{"formula": "Nb2SnB3", "sg": "Cmmm", "case": "(100) surface, slab: large", "xc": "learned potential, on a structure that it relaxed and DFT didn't", "adsorption energy of H by a learned potential, on a structure that it relaxed and DFT didn't [eV]": -0.60}
{"formula": "Mg₁₁O₂₁V₁₀(112) surface", "sg": "Cm, monoclinic", "xc": "r2SCAN", "remark": "may be polar", "surface energy [J/m2]": 1.96}
{"formula": "Al₄GaGeTi₂(112) surface", "sg": "C2/m, monoclinic", "xc": "r2SCAN", "surface energy [J/m2]": 1.44}
{"formula": "silver chloride", "sg": "F-43m, cubic", "xc": "r2SCAN+rVV10", "energy of formation [eV/atom]": -0.58, "experiment": "AgCl (Fm-3m): formation enthalpy -127 kJ/mol (298.15 K)"}
{"formula": "Al₂C₇Mg₂O₃Si₆(10-12) surface", "sg": "P-3m1, trigonal", "xc": "r2SCAN+rVV10", "surface energy [J/m2]": 3.21}
{"formula": "Ca₂FeO₆Ta", "sg": "P2₁/c, monoclinic", "xc": "r2SCAN+U", "largest atomic moment [μB]": 4.03, "magnetisation [T]": 0.00, "lead of parallel spins over the best other order [meV per magnetic atom]": -19}
{"formula": "K2VSbSe2S3", "sg": "Pnma", "xc": "an optimally tuned hybrid (PBE-based, with a spin-orbit correction)", "computed excess of the least direct gap over the band gap, by the optimally tuned hybrid [eV]": 0.00}
{"formula": "N₈Si₆Sr", "sg": "Imm2, orthorhombic", "xc": "r2SCAN", "volume [Å³/atom]": 11.7, "experiment": "volume 11.64 Å³/atom (diffraction)"}
{"formula": "Ba₃PtS₆Zr", "sg": "C2/c, monoclinic", "xc": "r2SCAN", "volume [Å³/atom]": 26.4}
{"formula": "silver metaborate(110) surface", "sg": "I-42d, tetragonal", "xc": "r2SCAN+rVV10", "semilocal ionisation energy [eV]": 6.00, "semilocal electron affinity [eV]": 4.27}
{"formula": "GeO₆Si₂", "sg": "Pnma, orthorhombic", "xc": "r2SCAN+rVV10", "density [g/cm³]": 4.90, "energy above competing phases [meV/atom]": 116, "cohesive energy [eV/atom]": 5.95}
{"formula": "GeMg₃Nd₆Se₁₄", "sg": "P3, trigonal", "xc": "r2SCAN", "energy of formation [eV/atom]": -1.77}
{"formula": "Ba₈FO₄₇Ta₁₅Tc", "sg": "P1, triclinic", "xc": "r2SCAN", "density [g/cm³]": 6.89, "energy above competing phases [meV/atom]": 30, "cohesive energy [eV/atom]": 7.04}
{"formula": "Os₂P₂Th(10-11) surface", "sg": "P3₂21, trigonal", "xc": "r2SCAN", "work function [eV]": 4.37}
{"formula": "Ge₂SiVW₄(321) surface", "sg": "I4/mcm, tetragonal", "xc": "PBEsol", "work function [eV]": 4.64}
{"formula": "BiGdO₃", "sg": "P4₂/m, tetragonal", "xc": "r2SCAN", "shear modulus [GPa]": 29, "Young's modulus [GPa]": 78}